At the r2SCAN level, Ca2Tm6CP6 (space group No. 225) shows a bulk modulus of 77 GPa. According to r²SCAN+rVV10, Cs8Rb2Hf5O2F30 (space group No. 2) has a bulk modulus of 30 GPa. According to r2SCAN, NiGaAl2 (space group No. 62) has a bulk modulus of 120 GPa. According to r2SCAN, TlSbP2S6 (space group No. 4) has a bulk modulus of 16 GPa. According to r2SCAN, Sc9Mo11Ge4Si12 (space group No. 6) has a bulk modulus of 166 GPa. At the r²SCAN+U level, KCu3O4 (space group No. 123) shows a bulk modulus of 61 GPa. According to r²SCAN+rVV10, K3SbSe3 (space group P213) has a bulk modulus of 17 GPa. At the r²SCAN+U level, LiYVWO6 (space group No. 146) shows a bulk modulus of 124 GPa. According to r2SCAN, MgMnGe (space group No. 129) has a bulk modulus of 67 GPa. At the r²SCAN+U level, Co4Nb2O9 (space group No. 165) shows a bulk modulus of 174 GPa. Experiment gives Co4Nb2O9 (P-3c1) a bulk modulus of 158.2 GPa (equation-of-state fit to high-pressure cell volumes). According to r²SCAN+U, CsCuO(O2) (space group No. 14) has a bulk modulus of 17 GPa. According to r2SCAN, Ti4ON3 (space group Pm-3m) has a bulk modulus of 284 GPa. At the r²SCAN+rVV10 level, GaAlBi2 (space group No. 122) shows a bulk modulus of 45 GPa. According to r²SCAN+rVV10, Zn3CoTe4 (space group No. 215) has a bulk modulus of 52 GPa. At the r²SCAN+U level, Cs5NiO2(O2)2 (space group No. 1) shows a bulk modulus of 27 GPa. At the r2SCAN level, VW6O12 (space group No. 1) shows a bulk modulus of 106 GPa. At the r2SCAN level, CaY2Cu15 (space group P6/mmm) shows a bulk modulus of 116 GPa. At the r2SCAN level, Cs6ZnTl6Ge6 (space group R-3m) shows a bulk modulus of 13 GPa. According to r2SCAN, La3BiO7 (space group No. 63) has a bulk modulus of 120 GPa. According to r²SCAN+rVV10, CoTaO4 (space group P21/c) has a bulk modulus of 236 GPa. At the r2SCAN level, Hf2TiPt3Zn3 (space group No. 63) shows a bulk modulus of 172 GPa. At the r2SCAN level, calcium hafnate (space group No. 63) shows a bulk modulus of 153 GPa. According to r2SCAN, Be2HfO4 (space group No. 21) has a bulk modulus of 225 GPa. According to r2SCAN, Sr2HfO4 (space group No. 138) has a bulk modulus of 129 GPa. According to r2SCAN, Ca8Pd (space group No. 225) has a bulk modulus of 20 GPa. At the r²SCAN+rVV10 level, NiPtS2 (space group No. 53) shows a bulk modulus of 133 GPa. At the r²SCAN+U level, PbCu2WO6 (space group No. 61) shows a bulk modulus of 56 GPa. According to PBEsol, LuHf3Be4Ge4 (space group No. 187) has a bulk modulus of 134 GPa. According to r²SCAN+U, Ag2Ni3Mn3FePd(AsO4)2(PO4)4 (space group No. 5) has a bulk modulus of 124 GPa. According to r2SCAN, Mo5Ge3 (space group No. 140) has a bulk modulus of 231 GPa. At the r2SCAN level, CuS2 (space group Pa-3) shows a bulk modulus of 87 GPa. Measurements on it find a bulk modulus of 99 GPa (powder, synchrotron X-ray diffraction in a diamond anvil cell to 29.6 GPa). At the r2SCAN level, Ta3Ru (space group No. 225) shows a bulk modulus of 239 GPa.